[DFT-PBE] GeP4Si2 (P21/m, #11): mean atomic volume = 22.5 A^3/atom
[HSEsol] As2Br2ClI3, sheet (remark: doubtful): IP = 7.09 eV
[AM05] MnB2 (P6/mmm): density of states within about 0.4 eV of the Fermi energy = 0.281 states/eV per atom, maximum local spin moment = 2.124 μ_B [expt.: ordered moment = 2.6 μB (powder, for Mn, neutron diffraction)]
[DFT-PBEsol] CrN2W (P-6m2, #187): unit-cell parameter a = 2.792 angstrom, length of lattice vector c = 5.395 angstrom, ρ = 12.03 g cm⁻³, average distance from each atom to its closest neighbor = 2.089 angstrom, distance from chromium to the closest atom in its first coordination shell = 2.076 angstrom, distance from Cr to its farthest first-shell neighbor = 2.076 angstrom
[DFT-PBEsol] Cu2SnS3 (Cc), +1.6% biaxial strain in the (100) plane, other dimensions held: E_strained − E_unstrained = 5.049 meV per atom, average of the two in-plane principal stresses (tension taken as positive) = 2.701 GPa
[PET-MAD-S 1.6 (machine-learned potential)] PbSe2Sn (R-3m, #166), (10-10) plane strained biaxially by -2.4% (remark: without LO-TO splitting): ω_max(Γ) = 140 1/cm
[DFT-PBEsol] InMnO3 (P63/mmc, #194), (0001) plane strained biaxially by -1.6% (remark: not the ground state): strain component in the direction normal to (0001) = 1.448 %
[DFT-r2SCAN] Cu5Sn (P-6m2): density of states within about 0.2 eV of the Fermi energy = 0.313 states/eV per atom
[DFT-PBEsol] AlAs2In2Sb (P3m1, #156): unit-cell parameter a = 4.311 angstrom, length of lattice vector c = 10.59 angstrom, ρ = 5.147 g cm⁻³, average distance from each atom to its closest neighbor = 2.584 angstrom, distance from indium to the closest atom in its first coordination shell = 2.636 angstrom, distance from In to its farthest first-shell neighbor = 2.806 angstrom
[DFT-PBEsol] ordered In0.2Ga0.6Al0.2P (R3m, #160): mean atomic volume = 21.2 A^3/atom
[rigid-ion Morse (force field)] Sc2Ti2O7 (C2/m), +1.5% uniaxial strain along [100]: mean atomic volume = 13.3 A^3/atom
[rSCAN] N2OTi2 (Cmc21, #36), (100) plane strained biaxially by -3%: CBM effective mass = 1.13 mₑ
[DFT-PBE] villiaumite (FNa), -2% uniaxial deformation along [110]: mean atomic volume = 12.8 A^3/atom [expt.: unstrained FNa (Fm-3m): volume = 12.44 Å³/atom (303 K, diffraction)]
[optB88-vdW] rocksalt InN (Fm-3m, #225): mean atomic volume = 12.9 A^3/atom [expt.: InN (P63mc): volume = 15.39 Å³/atom (diffraction)]
[DFT-PBEsol] SeSn, ultrathin sheet: lowest optical-branch frequency at the BZ center (negative for an imaginary mode) = 28.35 1/cm
[rSCAN] InSe, sheet, +1% uniaxial strain along a shortest lattice vector: CBM effective mass = 0.31 mₑ
[DFT-PBEsol] B2FePt (Pmc21, #26): formation energy from the elements = -0.18 eV atom⁻¹
[r2SCAN+D3(BJ)-ATM] ordered Zr0.5Ti0.5Te2, ultrathin sheet, in-plane εxx = εyy = +1.2%: electron work function = 4.95 eV
[DFT-PBEsol] Al5CoNi2Pt2 (C2/m, #12), +0.8% uniaxial deformation along [010]: mean atomic volume = 12.8 A^3/atom
[DFT-PBEsol] RuPtNi6Si8 (Pm): ρ = 7.273 g cm⁻³, average distance from each atom to its closest neighbor = 2.294 angstrom, unit-cell parameter a = 5.316 angstrom, cell length b = 3.223 angstrom, length of lattice vector c = 11.63 angstrom, lattice parameter β (conventional cell) = 90.10 deg
[revTPSS] NaMgBi (P4/nmm): calculated lowest direct band-gap energy E_dir = 0.279 eV
[DFT-PBE] HfMoN2 (P-6m2, #187): unit-cell parameter a = 3.637 angstrom, length of lattice vector c = 4.437 angstrom, ρ = 9.882 g cm⁻³, average distance from each atom to its closest neighbor = 2.100 angstrom
[DFT-PBEsol] hcp Pt (P63/mmc, #194): mean atomic volume = 15.2 A^3/atom [expt.: Pt (Fm-3m): volume = 15.08 Å³/atom (diffraction)]
[DFT-PBE] C3HfVW (P-3m1, #164), P = 15 GPa: unit-cell parameter a = 3.060 angstrom, length of lattice vector c = 15.01 angstrom, ρ = 12.26 g cm⁻³, average distance from each atom to its closest neighbor = 2.143 angstrom, distance from carbon to the closest atom in its first coordination shell = 2.082 angstrom, distance from C to its farthest first-shell neighbor = 2.241 angstrom
[DFT-PBE] ordered Zr0.5Hf0.5MoSi2 (Pmm2, #25), P = 4 GPa: density of states within about 0.2 eV of the Fermi energy = 0.408 states/eV per atom
[r2SCAN+rVV10] Mo4S3Te5 (Cm): mean atomic volume = 23.1 A^3/atom
[DFT-r2SCAN] MgHg3Te4 (Pm): ρ = 6.719 g cm⁻³, average distance from each atom to its closest neighbor = 2.822 angstrom, unit-cell parameter a = 7.584 angstrom, cell length b = 4.637 angstrom, length of lattice vector c = 7.986 angstrom, lattice parameter β (conventional cell) = 90.01 deg
[PBEsol+D3] AlCl3 (C2/m, #12): mean atomic volume = 20.9 A^3/atom [expt.: volume = 22.09 Å³/atom (diffraction)]
[DFT (LDA)] FeAs (P63/mmc), on the lattice of FeSb: density of states within about 0.2 eV of the Fermi energy = 1.279 states/eV per atom, Fermi velocity averaged over the Fermi surface = 2.492 10⁵ m/s, spin polarization ratio near the Fermi energy = -48.00 %, maximum local spin moment = 2.440 μ_B [expt.: unstrained FeAs (MnP type, Pnma): ordered moment = 0.5 μB (for Fe, double-helical magnetic order)]
[DFT (LDA)] ordered NiIn1.25Ga0.75 (P-43m, #215) (remark: doubtful): density of states within about 0.4 eV of the Fermi energy = 0.403 states/eV per atom
[PET-MAD-S 1.6 (machine-learned potential)] cubic GeTe: arithmetic mean of the Voigt and Reuss shear moduli = 37.46 GPa, Young's modulus (Voigt–Reuss–Hill average) = 89.64 GPa, energy relative to the R3m phase = 23.45 meV per atom [expt.: GeTe (R3m): shear modulus = 20 GPa (resonant ultrasound spectroscopy at room temperature), Young's modulus = 50.9 GPa (resonant ultrasound spectroscopy at room temperature)]
[PBE0@PBE] CO4Si (C2, #5), P = 7.5 GPa: calculated lowest direct band-gap energy E_dir = 7.717 eV